First-principles data

## MnP-type VAs (space group Pnma), biaxial ε∥ = +2%, (010) plane
PBE results
longest V–X distance (X = first-shell neighbor): 3.111 Å
out-of-plane strain normal to (010): -1.933 %

## L10 NiFe (space group P4/mmm), +1% biaxial strain in the (001) plane, other dimensions held
PW91 results
density of states within about 0.2 eV of the Fermi energy: 0.650 states/eV per atom
average Fermi velocity: 4.465 10⁵ m/s
spin polarization near the Fermi level: -48.04 %
largest local spin magnetic moment μ_spin: 2.696 μ_B
expt.: unstrained Fe0.5Ni0.5 (alloy, Fm-3m): ordered moment = 2.6 μB (for Fe, neutron diffraction and magnetometry)

## ordered HgTe0.25Se0.75 (space group P-43m)
Stillinger-Weber (force field) results
lowest zone-center optical phonon frequency (negative if imaginary): 58.31 cm^-1

## BiSbTe3 (space group Pmc21)
PBE+D3(BJ) results
electron effective mass m*: 0.09 mₑ

## Al3As2Sb (space group I-4m2), biaxial ε∥ = +1%, (001) plane
PBE results
lowest zone-center optical phonon frequency (negative if imaginary): 72.43 cm^-1

## titanium tungsten nitride (TiWN) (space group Cm), biaxially strained by -2.25% in the (001) plane, cell otherwise fixed
AM05 results
calculated VBM–CBM gap: 0.00 eV

## B82 InNi2
PET-OMat-S (machine-learned potential) results
atomic volume: 14.0 Å³ per atom
expt.: volume = 13.56 Å³/atom (diffraction)

## cobalt platinum silicide (Co2PtSi6) (space group P-3m1)
PBE results
remark: doubtful: it includes the strain energy of another functional's geometry
ΔEf: -0.45 eV atom⁻¹